PBEsol gives Au1 Cu2 In1 in F-43m (pressurized to 16 GPa) a volume per atom of 13.9 Å³ per atom. MS2 predicts that neodymium oxide chloride in P4/nmm (ε_[100] = +1.5%, uniaxial) has a calculated bandgap of 1.75 eV. Experimentally, NdOCl (P4/nmm) has a band gap of 4.57 eV (nanostructure). r2SCAN predicts that Ga1 O3 Ti1 in Pm-3m has a DOS within ~0.2 eV of EF of 0.288 states/eV per atom. PET-OMat-S+D3(BJ) (machine-learned potential) predicts that Al1 As2 In2 P1 in I-4m2 has an elastic stiffness coefficient c44 of 40.73 GPa, a Voigt-Reuss-Hill Poisson ratio ν_VRH of 0.296, an empirically estimated Vickers hardness of 4.530 GPa, a vL (polycrystal) of 4.667 km s⁻¹, a transverse elastic wave velocity in the polycrystal of 2.514 km s⁻¹ and a Debye characteristic temperature from elastic data of 283.9 K. MACE-MPA-0 (machine-learned potential) predicts that Ca1 In2 in P63/mmc (-1.2% isotropic strain within the (0001) plane) has a strain energy per atom of 2.237 meV atom⁻¹ and an average in-plane normal stress (+ tensile, − compressive) of -1.136 GPa. PET-MAD-S 1.6 (machine-learned potential) predicts that stannic sulfide in Fd-3m has a Hill-averaged shear modulus GH of 28.52 GPa, a VRH Young's modulus of 71.23 GPa, an elastic stiffness coefficient c11 of 72.45 GPa, an elastic stiffness coefficient c12 of 34.60 GPa, an elastic stiffness coefficient c44 of 37.55 GPa and a Voigt-Reuss-Hill Poisson ratio ν_VRH of 0.249. MACE-MPA-0+D3(BJ) (machine-learned potential) predicts that lanthanum gallium oxide in Imma has an energy per atom referenced to the Pm-3m structure of -53.51 meV atom⁻¹. HSE06 gives ordered AlAs0.5Sb0.5 in P3m1 a calculated min. direct gap of 1.238 eV. PBE gives tetragonal SiS2 in I-42d (-0.8% biaxial strain in the (001) plane) a calculated min. direct gap of 3.290 eV. PBEsol gives Al2 As1 In1 Sb2 in P3m1 (using the GaAl2Sb2As cell parameters) a calculated bandgap of 0.46 eV. WC predicts that Au2 Bi1 Sn1 in P-6m2 has a DOS within ~0.2 eV of EF of 0.451 states/eV per atom. PBE+U predicts that Co2 Cs2 Ga2 O7 in C2/m has a net spin moment of 0.00 μB/atom. PBE+U gives Co1 Fe2 Gd2 Si9 in Cmcm a net spin moment of 1.04 μB/atom. LDA predicts that VZn2Al in P4/mmm has a formation energy per atom of -0.19 eV per atom. r2SCAN predicts that Cu2O in Pn-3m (+3% uniaxial strain along [111]) has a calculated bandgap of 0.77 eV. As measured, unstrained Cu2O (Pn-3m) has a band gap of 2.2 eV (0 K). PBEsol predicts that niobium monophosphide in I41md (-2% isotropic strain within the (001) plane) (remark: without LO-TO splitting) has a top zone-centre optical mode of 396 1/cm. Experimentally, unstrained NbP (non-centrosymmetric body-centred tetragonal (NbAs type), I41md) has a highest zone-centre phonon of 389.2 cm⁻¹ (single crystal, 300 K, polarized micro-Raman). PBE gives Ge2 Ta1 Zr1 in Pmm2 (ε_[010] = -0.8%, uniaxial) a volume per atom of 18.4 Å³ per atom. PBEsol predicts that Al2 Ga1 N4 Y1 in P-42m ([110], [001] shear strain component = +1.8%) has a CBM effective mass of 0.24 m_0. MACE-MPA-0 (machine-learned potential) gives Al1 Fe1 La2 O6 in Fm-3m a lowest Γ-point phonon frequency excluding acoustic modes (imaginary reported as negative) of -189.5 1/cm. HSE06 predicts that Ba2 O6 Sn1 Ti1 in P4/mmm (-0.8% isotropic strain within the (100) plane) has a calculated bandgap of 3.27 eV. PBEsol gives MgSi2 in R-3m (+1.6% uniaxial strain along [0001]) a DOS within ~0.2 eV of EF of 0.275 states/eV per atom, a mean Fermi velocity ⟨vF⟩ of 7.897 10⁵ m/s, a strain energy per atom of 1.502 meV atom⁻¹ and a tension-positive uniaxial stress of 1.524 GPa. WC gives Mg1 Pb1 S2 in R3m a calculated min. direct gap of 1.717 eV. r2SCAN predicts that Na1 P4 Sc1 Zn4 in P2/m has a lowest Γ-point phonon frequency excluding acoustic modes (imaginary reported as negative) of 83.57 1/cm. PET-MAD-S 1.6 (machine-learned potential) gives Cd1 Li2 Se4 Si1 in I-4 a formation energy per atom of -0.97 eV per atom. PBE predicts that Bi1 O6 Pb2 V1 in P4/mmm (remark: not the ground state) has a net spin moment of 0.08 μB/atom. PBE+D3(BJ) gives LaLuO3 in P3m1 (remark: without LO-TO splitting) a top zone-centre optical mode of 519 1/cm. PBE+D3(BJ) gives Nb1 S1 Se1 in P-6m2 a DOS within ~0.2 eV of EF of 0.900 states/eV per atom. PBEsol gives AgF in Pm-3m (-2% biaxial strain in the (001) plane) a strain energy per atom of 3.753 meV atom⁻¹ and an average in-plane normal stress (+ tensile, − compressive) of -2.074 GPa. vdW-DF-C09 predicts that ordered TlGaS0.25Se1.75 in Pm (+1% isotropic strain within the (001) plane) has a strain energy per atom of 1.280 meV atom⁻¹ and an average in-plane normal stress (+ tensile, − compressive) of 0.720 GPa. PET-OMat-S (machine-learned potential) gives potassium trifluoronickelate in P4/mmm a volume per atom of 13.5 Å³ per atom. PBEsol predicts that SnGeO4 in P321 (at 2 GPa) has a calculated min. direct gap of 2.171 eV. LDA predicts that In3 Pd5 in Pbam has a calculated bandgap of 0.00 eV.